First-principles data

| crystal | symmetry | method | result | experiment |
|---|---|---|---|---|
| tin hypothiodiphosphate | Cmc21, #36 | HSEsol | electronic permittivity 6.71; lowest optical vibration at Γ -29 cm⁻¹; highest vibration at Γ, with the longitudinal shift 647 cm⁻¹ | - |
| Sr2Zr7O16 | P-1, #2 | r²SCAN | electronic permittivity 4.58; lowest optical vibration at Γ 70 cm⁻¹; highest vibration at Γ, with the longitudinal shift 745 cm⁻¹; mean frequency of the polar vibrations 112 cm⁻¹ | - |
| sodium bismuth disulfide | R-3m, #166 | r²SCAN | electronic permittivity 7.62; lowest optical vibration at Γ 78 cm⁻¹; highest vibration at Γ, with the longitudinal shift 276 cm⁻¹; mean frequency of the polar vibrations 86 cm⁻¹ | - |
| LiMgScWN4 | Pc, #7 | r²SCAN | electronic permittivity 5.81; lowest optical vibration at Γ 108 cm⁻¹; highest vibration at Γ, with the longitudinal shift 892 cm⁻¹; mean frequency of the polar vibrations 399 cm⁻¹ | - |
| γ-tellurium(IV) oxide | - | HSE06 | electronic permittivity 4.09; lowest optical vibration at Γ 53 cm⁻¹; highest vibration at Γ, with the longitudinal shift 849 cm⁻¹ | TeO2 (alpha, tetragonal paratellurite, P41212): electronic permittivity = 5.38 (single crystal, along c, 300 K, FT-IR reflectance) |
| perovskite-type rubidium niobate | Amm2, #38 | r²SCAN | electronic permittivity 4.65; lowest optical vibration at Γ 85 cm⁻¹; highest vibration at Γ, with the longitudinal shift 798 cm⁻¹; mean frequency of the polar vibrations 90 cm⁻¹ | - |
| Er3Al5O12 | Ia-3d | PBE0 | electronic permittivity 3.28; lowest optical vibration at Γ 90 cm⁻¹; highest vibration at Γ, with the longitudinal shift 882 cm⁻¹ | - |
| Ba3Sc2IrO9 | P-3m1, #164 | HSE06, on the structure from r²SCAN | electronic permittivity 5.27 | - |
| K2Hf3O6(O2) | P21/m, #11 | r²SCAN0 | electronic permittivity 2.70; lowest optical vibration at Γ 66 cm⁻¹; highest vibration at Γ, with the longitudinal shift 977 cm⁻¹ | - |
| K2CdSnTeSeS2 | P1, #1 | r²SCANh | electronic permittivity 4.89; lowest optical vibration at Γ 41 cm⁻¹; highest vibration at Γ, with the longitudinal shift 352 cm⁻¹ | - |
| Cs2Tl8Al10HfGe9O40 | P-4, #81 | HSE06 | electronic permittivity 2.67; lowest optical vibration at Γ 17 cm⁻¹; highest vibration at Γ, with the longitudinal shift 976 cm⁻¹ | - |
| Sr2Ru2O7 | Cmc21, #36 | HSE06, on the structure from r²SCAN | electronic permittivity 6.80 | - |
| Bi2O2(TeO3) | C2/c, #15 | r²SCAN | electronic permittivity 5.22 | - |
| RbBaTiNbO6 | R3m, #160 | r²SCAN | electronic permittivity 4.99; lowest optical vibration at Γ 131 cm⁻¹; highest vibration at Γ, with the longitudinal shift 826 cm⁻¹; mean frequency of the polar vibrations 234 cm⁻¹ | - |
| GaSiSb | P41212, #92 | r²SCANh | electronic permittivity 12.31; lowest optical vibration at Γ 43 cm⁻¹; highest vibration at Γ, with the longitudinal shift 403 cm⁻¹ | - |
| metaboric acid | Pna21, #33 | r²SCAN | electronic permittivity 2.75; lowest optical vibration at Γ 197 cm⁻¹; highest vibration at Γ, with the longitudinal shift 3550 cm⁻¹ | - |